Calculated properties

Task: estimate the PBEsol result for rhombohedral ordered Zn3As1.5P0.5 (R-3m).
Answer: E_f 0.06 eV/atom

Task: estimate the PBEsol result for hcp aluminum (P63/mmc).
Answer: elastic stiffness c13 56.02 GPa, elastic stiffness c33 123.0 GPa, elastic stiffness c44 14.27 GPa, Poisson's ratio ν_H in the Hill approximation 0.369, longitudinal wave velocity of the polycrystalline aggregate 6.329 km/s and polycrystalline shear wave velocity 2.883 km/s
When Al (Fm-3m) is measured, the Poisson's ratio is 0.34 (pure, soft) and the longitudinal speed of sound is 6.4 km/s (plate (bulk) velocity). When Al (phase not stated) is measured, the transverse speed of sound is 3.13 km/s (isotropic average).

Task: estimate the PBE result for a 2D form of sodium tetrachlorobismuthate.
Answer: orientationally averaged effective hole mass (harmonic average) 2.318 m_0

Q: What does HSE06 give for Al2PAs (R3m)?
A: The calculated direct band gap is 2.886 eV.

Task: estimate the SevenNet-l3i5 (machine-learned potential) result for hexagonal CuNiP (P-62m) (remark: doubtful: it relaxed to a cell whose proportions differ from the given one's by over 8%; without LO-TO splitting).
Answer: top zone-centre optical mode 344 cm⁻¹

Q: What does PBEsol give for CsCl-type ruthenium monosilicide (-1% biaxial strain parallel to (001))?
A: The electronic DOS in a window of about ±0.2 eV centered on the Fermi energy is 0.113 states/eV per atom, the E(ε) − E(0) is 4.900 meV atom⁻¹ and the mean in-plane stress σ_∥ (positive = tensile) is -6.090 GPa.

Task: estimate the LDA result for HgZnS2 (Cm) (+3% uniaxial strain along [010]).
Answer: average volume per atom 21.9 Å³/atom

Q: What does revPBE+D3(BJ) give for orthorhombic ordered Cd0.5Hg0.5Se0.5Te0.5 (Pmm2) (ε_biax = -3% in the (001) plane, all other strains zero)?
A: The E(ε) − E(0) is 18.48 meV atom⁻¹ and the mean in-plane stress σ_∥ (positive = tensile) is -3.345 GPa.

Task: estimate the PBE+D3(BJ) result for Be3CS (P3m1) (-2.4% biaxial strain in the (0001) plane).
Answer: static relative permittivity 15.1

Q: What does RPBE give for orthorhombic Zr4CN3 (Cmmm) (ε_biax = +1.5% in the (001) plane, all other strains zero)?
A: The electronic DOS in a window of about ±0.2 eV centered on the Fermi energy is 0.295 states/eV per atom.

Q: What does PBEsol give for PtCoSi4 (R-3m) (at 16 GPa)?
A: The cell length a is 3.785 Å, the length of lattice vector c is 38.06 Å, the calculated density is 7.731 g/cm^3, the mean nearest-neighbour (NN) spacing is 2.267 Å and the mean bond length between the Pt site and its 8 nearest neighbours is 2.414 Å.

Task: estimate the r2SCAN+D3(BJ) result for chalcopyrite silver indium selenide.
Answer: bulk elastic modulus 54 GPa
Experimentally, it has a bulk modulus of 42 GPa (chalcopyrite).

Task: estimate the SevenNet-0 (machine-learned potential) result for monoclinic barium bismuthate (C2/m) (shear strain of +6.75% between the [010] and [001] directions).
Answer: E(ε) − E(0) 11.72 meV atom⁻¹ and shear component of the stress tensor 3.234 GPa

Task: estimate the SevenNet-l3i5 (machine-learned potential) result for tetragonal ordered In0.5Ga0.5N (P-4m2).
Answer: average volume per atom 13.8 Å³/atom

Q: What does PBE+D3(BJ) give for monoclinic NbSnS4 (P2/m) (uniaxial [010] strain of -2.25%, laterally clamped) (remark: doubtful)?
A: The E(ε) − E(0) is 4.132 meV atom⁻¹.

Q: What does PBE give for rhombohedral LiAgH3 (R3c)?
A: The calculated density is 4.082 g/cm^3, the mean nearest-neighbour (NN) spacing is 1.918 Å, the cell length a is 4.996 Å, the length of lattice vector c is 13.31 Å and the average distance from the H site to its first coordination shell is 1.858 Å.

Q: What does PBEsol give for hexagonal hafnium nitride (P63/mmc)?
A: The lowest ω_opt(Γ) (< 0 if imaginary) is 100.3 cm⁻¹.

Task: estimate the PBE+D3 result for beta-silicon nitride (P63/m) (remark: doubtful: it includes the strain energy of another functional's geometry).
Answer: E_f -1.15 eV/atom
As measured, it has a formation enthalpy of -1.226 eV/atom (powder, 298.15 K, fluorine combustion calorimetry).

Task: estimate the PBE result for cubic zirconium silicate (F-43m) (remark: doubtful).
Answer: E_f -2.99 eV/atom
As measured, ZrSiO4 (phase not stated) has a formation enthalpy of -3.517 eV/atom (298 K).

Q: What does PBE+D3(BJ) give for BiSbSe2Te (R3m)?
A: The bulk elastic modulus is 40 GPa.
Measurements on BiSbSe2Te (alloy, R-3m) find a bulk modulus of 46.5 GPa (high-pressure X-ray diffraction).

Q: What does HSE06 give for tetragonal Rb5Cd2As3 (I4/mmm) (with the lattice vectors of Cs5Cd2As3)?
A: The calculated band-gap energy is 0.00 eV.

Task: estimate the optB88-vdW result for monoclinic Co3Pd (C2/m) (+1.5% biaxial strain parallel to (001)).
Answer: electronic DOS in a window of about ±0.2 eV centered on the Fermi energy 1.003 states/eV per atom, spin polarization near the Fermi level -73.40 % and maximum local spin moment 1.714 μB

Q: What does LDA give for orthorhombic SnGa2O4 (Ama2)?
A: The calculated band-gap energy is 2.94 eV.

Q: What does PBE give for monoclinic HfTaSe4 (P2/m) (ε_biax = +2.4% in the (100) plane, all other strains zero)?
A: The electronic DOS in a window of about ±0.2 eV centered on the Fermi energy is 0.381 states/eV per atom.

Task: estimate the PET-MAD-S 1.6 (machine-learned potential) result for trigonal Ge2Au2Te5 (P3m1) (P3m1 configuration, 14% heteroatomic pairs).
Answer: E_f -0.02 eV/atom

Task: estimate the rSCAN result for a 2D form of BiSbTe3 (isotropic in-plane strain of +1.5%).
Answer: conduction band minimum below the vacuum level 4.52 eV

Task: estimate the PBE result for L12 NiPt3 (Pm-3m) (remark: not the ground state; doubtful).
Answer: net magnetic moment μ 0.34 μ_B/atom

Task: estimate the HSE03 result for rhombohedral AuCu3O2 (R-3m) (2.5 GPa).
Answer: calculated direct band gap 1.575 eV

Task: estimate the RPBE result for Hg (P6/mmm).
Answer: electronic DOS in a window of about ±0.2 eV centered on the Fermi energy 0.138 states/eV per atom

Q: What does r2SCAN+rVV10 give for rhombohedral Ge2InSbS5 (R3m)?
A: The calculated band-gap energy is 0.00 eV.

Q: What does PBEsol give for spinel magnesium gallate (Fd-3m) (3 GPa)?
A: The lowest ω_opt(Γ) (< 0 if imaginary) is 132.5 cm⁻¹, the mean electronic dielectric constant ε_∞ is 3.649, the long-wavelength index of refraction (isotropic average) is 1.910 and the optical anisotropy Δn (n_e − n_o) is 0.000.
In experiments on MgGa2O4 (spinel, Fd-3m) at ambient pressure, the refractive index is 1.869 (single crystal, at 800 nm, ellipsometry).

Q: What does r2SCAN+rVV10 give for NiAs-type MoN (P63/mmc) (at 2.5 GPa)?
A: The electronic DOS in a window of about ±0.2 eV centered on the Fermi energy is 0.450 states/eV per atom and the ⟨v_F⟩ is 7.228 10⁵ m/s.